Calculated properties

When Hf3C2O in P-3m1 is calculated with DFT (r2SCAN), the E_form is -1.65 eV/atom.
When Ba4Si4C3 in P21 is calculated with DFT (r2SCAN), the E_form is -0.25 eV/atom.
When Sc2MgTiB4N2 in R3m is calculated with DFT (r2SCAN), the E_form is -1.20 eV/atom.
When Ba3Bi4O12 in Im-3m is calculated with DFT (r2SCAN), the E_form is -1.74 eV/atom.
We ran r2SCAN+rVV10 on wurtzite InP in P63mc and found that its E_form is -0.35 eV/atom. In the lab, InP (F-43m) shows a formation enthalpy of -0.3638 eV/atom (298 K, tin solution calorimetry).
When LiMn10As4Te4 in P-42m is calculated with DFT (r2SCAN), the E_form is -0.51 eV/atom.
We ran r2SCAN+U on CuPdO2 in Pmna and found that its E_form is -0.75 eV/atom.
When TlYTe2 in R-3m is calculated with r2SCAN+rVV10, the E_form is -1.25 eV/atom.
We ran revTPSS on ScOsSi3 in Cmmm and found that its E_form is -0.46 eV/atom.
When NaNiAl4As2 in R-3m is calculated with DFT (r2SCAN), the E_form is -0.60 eV/atom.
When Li3Pt4Ge in Cmmm is calculated with DFT (r2SCAN), the E_form is -0.65 eV/atom.
We ran DFT (r2SCAN) on red lead (Pb3O4) and found that its E_form is -1.16 eV/atom. Experimentally, it has a formation enthalpy of -718.6 kJ/mol, or -1.064 eV/atom (298 K, Kubaschewski thermochemical tables).
When CuGe3N4 in Aea2 is calculated with r2SCAN+rVV10, the E_form is -0.07 eV/atom.
When LiTlS in P4/nmm is calculated with DFT (r2SCAN), the E_form is -0.94 eV/atom.
When MgIn3N4 in P-43m is calculated with r2SCAN+rVV10, the E_form is -0.12 eV/atom.
When ordered InAs0.25P0.75 in P-43m is calculated with r2SCAN+rVV10, the E_form is -0.35 eV/atom.
We ran DFT (r2SCAN) on ZrMo2O8 in P-3m1 and found that its E_form is -2.53 eV/atom.
When LiAgGa2S4 in Pmn2_1 is calculated with DFT (r2SCAN), the E_form is -0.90 eV/atom.
When CaHf3Pt3CuSn3Sb in R3m is calculated with DFT (r2SCAN), the E_form is -0.95 eV/atom.
When MgScN2 in R-3m is calculated with DFT (r2SCAN), the E_form is -1.19 eV/atom.
When Sc3AlO in Pm-3m is calculated with DFT (r2SCAN), the E_form is -1.56 eV/atom.
We ran r2SCAN+rVV10 on Sc2ZrAs2Se in Immm and found that its E_form is -1.59 eV/atom.
When In5Te6 in R-3m is calculated with r2SCAN+rVV10, the E_form is -0.40 eV/atom.
When Ge3P5 in C2/m is calculated with hybrid DFT (HSE06), the E_form is 0.01 eV/atom.
When lithium scandate in Pnma is calculated with r2SCAN+rVV10, the E_form is -3.26 eV/atom.
When K2TlSb in Fm-3m is calculated with r2SCAN+rVV10, the E_form is -0.35 eV/atom.
When ordered NiGa0.5Al0.5 in P-6m2 is calculated with DFT (r2SCAN), the E_form is -0.46 eV/atom.
We ran DFT (r2SCAN) on RhPTe in Pbca and found that its E_form is -0.61 eV/atom.
When β-K2SO4-type rubidium tetrabromozincate is calculated with r2SCAN+rVV10, the E_form is -1.62 eV/atom.
We ran r2SCAN+rVV10 on KSbSeS in P1 and found that its E_form is -0.83 eV/atom.
We ran DFT (r2SCAN) on Ni12Al7 in R-3 and found that its E_form is -0.46 eV/atom.
When Ni3GaB in Pm-3m is calculated with DFT (r2SCAN), the E_form is -0.18 eV/atom.